rock-salt GeTe(100) (slab thickness = 12.0 Å) was studied in DFT-r2SCAN, where its CBM depth below vacuum equals 3.82 eV. Experimentally, GeTe (R3m) has an electron affinity of 4.2 eV (2e+20 carriers per cm³, from Al-Al2O3-GeTe junction, tunnelling).
cubic AlP(110) (slab thickness = 3.9 Å) was studied in SCAN, where its CBM depth below vacuum equals 3.72 eV.
Within DFT-PBE, ordered Ga0.75Al0.25As(11-20) in P3m1 (slab thickness = 8.1 Å) is found to have a CBM depth below vacuum of 3.85 eV.
Within HSE06@PBE, hexagonal Cl3CsMg(11-20) in P63/mmc (slab thickness = 7.4 Å) is found to have a CBM depth below vacuum of 1.78 eV.
An ultrathin sheet of α-MoTe2 (3-layer) was studied in HSE06@PBE, where its CBM depth below vacuum equals 3.56 eV. Experiment gives MoTe2 (P63/mmc) an electron affinity of 4.14 eV (film, 5.6 nm, UPS valence edge combined with the Tauc gap).
Within RPBE, a sheet of HfTe5 (remark: doubtful: the k-points may have missed a band edge, or a crossing of bands) is found to have a CBM depth below vacuum of 4.23 eV.
Within DFT-PBEsol, In4O3Te3(010) in Cm (slab thickness = 8.3 Å) is found to have a CBM depth below vacuum of 4.69 eV.
Within DFT-PBE, the (11-20) surface of AuAlO2 in R-3m (8.7 Å film) is found to have a CBM depth below vacuum of 3.82 eV.